DFT results

- Cr4 Si5 Zr2 [Ibam], NSP calculation: r2SCAN meta-GGA volume 14 Å³/atom; vs experiment: Cr4 Si5 Zr2 (Ibam): volume = 13.99 Å³/atom (diffraction)
- spinel CdFe₂O₄: HSE06 hybrid DFT largest atomic moment 4.06 μB, magnetisation 0.00 T, lead of parallel spins over the best other order -10 meV per magnetic atom